Simulation summary

When CdS (wurtzite, P63mc) is measured, the bulk modulus is 62 GPa (298 K). Calculations on zinc-blende CdS with PBEsol yield a bulk modulus B_0 of 61 GPa.
Calculations on GeMgN2 [No. 166] with PBEsol yield a bulk modulus B_0 of 198 GPa.
Calculations on sudburyite (PdSb) [No. 194] with r2SCAN yield a bulk modulus B_0 of 115 GPa.
Calculations on AlBaGeH [No. 156] (uniaxial strain ε = -0.8% along [0001]) with PBEsol yield a bulk modulus B_0 of 52 GPa.
With PBEsol, we obtain for Pt4S3Te [No. 121] a bulk modulus B_0 of 128 GPa.
Calculations on BrH3K4 [No. 221] with PBE yield a bulk modulus B_0 of 14 GPa.
Experimentally, F3KMg (Pm-3m) has a bulk modulus of 71.2 GPa (cubic perovskite, high-pressure synchrotron powder x-ray diffraction). With PBEsol, we obtain for perovskite F3KMg [No. 221] a bulk modulus B_0 of 75 GPa.
With rSCAN, we obtain for C2HfSi [No. 156] a bulk modulus B_0 of 175 GPa.
Calculations on antifluorite Na2Se [Fm-3m] with PBEsol yield a bulk modulus B_0 of 25 GPa.
In the lab, BaMoO4 (I41/a) shows a bulk modulus of 56 GPa (scheelite, high-pressure synchrotron powder X-ray diffraction). Calculations on scheelite-type BaMoO4 [No. 88] with PET-OMAD-S (machine-learned potential) yield a bulk modulus B_0 of 60 GPa.
Calculations on Cu6PtRh [No. 187] with PBEsol yield a bulk modulus B_0 of 195 GPa.
Calculations on CuNaSi [No. 194] with PET-MAD-S 1.6 (machine-learned potential) yield a bulk modulus B_0 of 45 GPa.
With PET-OMAD-S (machine-learned potential), we obtain for BaCa3S4 [Pm-3m] a bulk modulus B_0 of 55 GPa.
With PET-OMAD-S (machine-learned potential), we obtain for Nb3W [No. 225] a bulk modulus B_0 of 176 GPa.
Experiment gives Al (Fm-3m) a bulk modulus of 75.2 GPa (isothermal). Calculations on Al [No. 166] with PBEsol yield a bulk modulus B_0 of 53 GPa.
With PBE, we obtain for Br3HK4 [No. 221] a bulk modulus B_0 of 14 GPa.
With PET-OMAD-S (machine-learned potential), we obtain for AlB2P2Sb [No. 119] a bulk modulus B_0 of 107 GPa.
As measured, LiCl (Fm-3m) has a bulk modulus of 29.7 GPa (NaCl structure, 298 K, adiabatic). Calculations on rock-salt LiCl [Fm-3m] with PBEsol yield a bulk modulus B_0 of 35 GPa.
With PBEsol, we obtain for BeZnSeTe [P3m1] (-0.5% biaxial strain in the (0001) plane) a bulk modulus B_0 of 65 GPa.
Calculations on Al2CNNb4 [No. 164] with PET-MAD-S 1.6 (machine-learned potential) yield a bulk modulus B_0 of 179 GPa.
With PBEsol, we obtain for CsCl-type RuSi a bulk modulus B_0 of 278 GPa.
Calculations on C2PSc2 [No. 139] with PBEsol yield a bulk modulus B_0 of 154 GPa.
Experiment gives RuB2 (Pmmn) a bulk modulus of 281 GPa (X-ray diffraction under pressure). Calculations on RuB2 [Fddd] with PBEsol yield a bulk modulus B_0 of 319 GPa.
Calculations on TiTaNb2N4 [P4mm] with PET-OMat-S (machine-learned potential) yield a bulk modulus B_0 of 289 GPa.